First-principles data

* orthorhombic BiO<sub>7</sub>Sm<sub>3</sub> (Cmcm, orthorhombic): r2SCAN energy of formation -2.93 eV per atom
* rhombohedral KLi<sub>6</sub>O<sub>6</sub>W (R-3m, rhombohedral): r2SCAN+U electron mass (in the ab plane) 8.7 m_e, electron mass (along c) 16 m_e
* monoclinic HfMgNa<sub>2</sub>Te<sub>4</sub> (P2/m, monoclinic): r2SCAN+rVV10 shifted to the HSE06 gap refractive index at long wavelengths 2.95, electronic permittivity 8.70, refractive index at 589 nm 3.69, birefringence at long wavelengths 0.522, birefringence at 589 nm 1.000, onset of direct absorption at 1 per μm 0.92 eV
* Mg3Ga12Sn (P4/mmm): r2SCAN density 5.76 g/cm³
* orthorhombic Al<sub>4</sub>Au<sub>5</sub>Cu (Immm, orthorhombic): r2SCAN resistivity times mean free path along worst axis 17.2 ×10⁻¹⁶ Ω m²
* orthorhombic K<sub>2</sub>O<sub>10</sub>UW<sub>2</sub> (Pnma, orthorhombic): r2SCAN volume 15.3 Å³ per atom [lab value: volume = 15.20 Å³/atom (diffraction)]
* Sc3PbB (Pm-3m): r2SCAN bulk modulus 84 GPa
* monoclinic As<sub>4</sub>Au (P2<sub>1</sub>/c, monoclinic): r2SCAN permittivity at 633 nm (ε1) 9.3, permittivity at 633 nm (ε2) 17
* monoclinic B<sub>3</sub>Li<sub>6</sub>NdO<sub>9</sub> (P2<sub>1</sub>/c, monoclinic): HSE06 (remark: 4f levels left out) calculated band gap 6.34 eV
* Bf-BTi: r2SCAN mean Bader charge (Ti) 1.34 e, mean Bader charge (B) -1.34 e
* C16H16Cl2N4O6 (P-1): r2SCAN+rVV10 shifted to the HSE06 gap refractive index at 589 nm (at 37° from a) 1.58, refractive index at 589 nm (at 27° from b) 1.84, refractive index at 589 nm (at 44° from c) 2.02
* orthorhombic Ge<sub>3</sub>SeTe<sub>2</sub> (Pmmn, orthorhombic): r2SCAN+rVV10 electron mass (along b) 0.15 m_e, electron mass (along a) 0.17 m_e, electron mass (along c) 0.18 m_e
* tetragonal AtF<sub>5</sub>Pb<sub>2</sub>Ra (P4/nmm, tetragonal): r2SCAN field gradient Vzz (Ra) -2.29 ×10²¹ V/m², field gradient's asymmetry (Ra) 0.00, field gradient Vzz (At) 1.20 ×10²¹ V/m², field gradient's asymmetry (At) 0.00
* TaCoP (Pnma): r2SCAN plasma frequency 2.67 eV, rms Fermi velocity 2.90 ×10⁵ m/s, resistivity times mean free path 21.9 ×10⁻¹⁶ Ω m², lowest plasma frequency 2.63 eV, highest plasma frequency 2.74 eV, resistivity times mean free path along best axis 19.2 ×10⁻¹⁶ Ω m²
* EuZnSb₂ (P4/nmm): r2SCAN+rVV10 quadrupole coupling size (Zn) 4.46 MHz, highest NQR line (Zn) 1.34 MHz
* PtGaAl (F-43m): r2SCAN states at the Fermi level per eV per atom of its element (Pt 5d) 0.20, states at the Fermi level per eV per atom of its element (Ga 4s) 0.057, states at the Fermi level per eV per atom of its element (Ga 4p) 0.39, states at the Fermi level per eV per atom of its element (Al 3p) 0.32
* monoclinic BiCa<sub>2</sub>Rh<sub>2</sub> (C2/c, monoclinic): r2SCAN states at the Fermi level per eV per atom of its element (Ca 3d) 0.12, states at the Fermi level per eV per atom of its element (Rh 4d) 0.36, states at the Fermi level per eV per atom of its element (Bi 6s) 0.026, states at the Fermi level per eV per atom of its element (Bi 6p) 0.24
* tetragonal GeInPt (P4/nmm, tetragonal): r2SCAN field gradient Vzz (In) 1.45 ×10²¹ V/m², field gradient's asymmetry (In) 0.00, quadrupole coupling size (In) 27.1 MHz, highest NQR line (In) 4.51 MHz, field gradient Vzz (Ge) -0.63 ×10²¹ V/m², field gradient's asymmetry (Ge) 0.00
* monoclinic Ba<sub>3</sub>Ge<sub>4</sub>O<sub>14</sub>Sc<sub>2</sub> (C2, monoclinic): r2SCAN elastic constant (C44) 44.8 GPa, elastic constant (C55) 50.7 GPa, elastic constant (C66) 44.3 GPa, elastic constant (C15) -1.4 GPa, elastic constant (C25) -14.3 GPa, elastic constant (C35) -3.4 GPa
* cubic Cs<sub>2</sub>F<sub>6</sub>MnPb (Fm-3m, cubic): r2SCAN+U mean spins with what they induce (Mn) 5 μB
* PdF2 (P21/c): r2SCAN+rVV10 shifted to the HSE06 gap refractive index at 589 nm (nearly perpendicular to the bc plane) 2.01, refractive index at 589 nm (along b) 2.18, refractive index at 589 nm (at 9° from c) 2.35
* rhombohedral H<sub>12</sub>K<sub>2</sub>N<sub>6</sub>Sn (R-3, rhombohedral): r2SCAN field gradient Vzz (N) -6.55 ×10²¹ V/m², field gradient's asymmetry (N) 0.69, quadrupole coupling size (N) 3.24 MHz, highest NQR line (N) 2.99 MHz
* C2H3InO5 (I-42d): r2SCAN+rVV10 shifted to the HSE06 gap onset of direct absorption at 1 per μm 6.47 eV, calculated onset above band gap 0.17 eV, onset of direct absorption at 10 per μm 6.77 eV, direct absorption at 589 nm 0.00 per μm, efficiency of an ideal solar cell 0.5 μm thick by direct absorption 0.0 %
* CsBeI3 (C2/m): r2SCAN+rVV10 electron density of states mass 2.0 m_e, effective density of conduction states at 300 K 7.3e+19 per cm³, distance to the next conduction band 0.01 eV, hole mass 1.7 m_e, hole density of states mass 3.3 m_e, effective density of valence states at 300 K 1.5e+20 per cm³